crystal  symmetry  theory  remark  result  observed
LT-lithium cobalt dioxide  -  r2SCAN+U  -  mean linear thermal expansion at 300 K in the full quasi-harmonic approximation by r2SCAN+U 10.2 10⁻⁶/K; share of the positive part of the expansion at 300 K that modes with a negative Grüneisen parameter cancel, by r2SCAN+U 0.0 %  LiCoO2 (R-3m): linear thermal expansion coefficient 13 10⁻⁶/K (polycrystal, 95% dense, 323 to 673 K, dilatometry)
FeOs2O6  C2/m  r2SCAN+U  -  net moment 0.45 μB per atom  -
CrO6Sr2Tc  C2/m  r2SCAN+U  -  density 5.90 g/cm³; energy above competing phases -51 meV/atom; states at Fermi level 0.29 per eV per atom  -
Ag2BKS3  C2/c  r2SCAN+rVV10  -  density 4.15 g/cm³; energy above competing phases 73 meV/atom; cohesive energy 3.81 eV/atom  -
CsI3 (caesium triiodide)  Pnma  r2SCAN+rVV10  -  volume 46.5 Å³ per atom  volume 47.45 Å³/atom (diffraction)
F6FeRb2  I4/mmm  HSE06  -  largest atomic moment 1.73 μB; magnetisation 0.00 T; lead of parallel spins over the best other order 0.0 meV per magnetic atom  -
I6PdRa  R-3  r2SCAN+rVV10  -  density 6.06 g/cm³; energy above competing phases 56 meV/atom; cohesive energy 2.68 eV/atom  -
LaNa2P3Zn2  I4/mmm  r2SCAN+rVV10  -  volume 20.9 Å³ per atom  -
Al2Pd2Si  P-3m1  r2SCAN  -  energy of formation -0.59 eV per atom  -
AlCrHgS4  Imma  r2SCAN  -  energy of formation -0.92 eV per atom  -
Rb2OsO4  P63/mcm  r2SCAN  -  net moment 0.00 μB per atom  -
BaGa2O4 (barium gallate)  Cccm  r2SCAN  -  volume 16.0 Å³ per atom  -
CsF4Mn  P-62m  r2SCAN+U+rVV10  -  density 4.32 g/cm³  -
F5HMn3  Pmn2_1  a study of an altermagnet's splitting in HSE06 (with r2SCAN+U's k-mesh correction)  from a coarse k-mesh  mean altermagnetic splitting in HSE06 0.076 eV  -
VPS3 (vanadium phosphorus trisulfide)  P-31m  r2SCAN+rVV10  -  largest atomic moment 2.23 μB; magnetisation 0.00 T; lead of parallel spins over the best other order -284 meV per magnetic atom  -
ClCu4NbS4  C2  HSE06  -  computed least direct gap 2.87 eV  -
Br6Cs3Tl  R-3c  r2SCAN+rVV10  -  net moment 0.00 μB per atom  -
Ba2OTe  P4/nmm  HSEsol  -  net moment 0.00 μB per atom  -
Mn2Na3S8Sn2  P2  PBE  -  energy of formation -0.69 eV per atom  -
BiF6Tl  Amm2  r2SCAN  -  net moment 0.00 μB per atom  -
ClH5NP  Pmn2_1  r2SCAN+D4  -  energy of formation -0.40 eV per atom  -
NaPdF5  C2/c  r2SCAN  -  density 3.78 g/cm³; energy above competing phases 41 meV/atom; cohesive energy 3.26 eV/atom  -
Cs2PdSe4  C2/m  an optimally tuned hybrid with spin-orbit coupling  -  computed band gap 1.73 eV  -
wurtz-stannite CZSiS  -  r2SCANh  -  energy of formation -0.73 eV per atom  -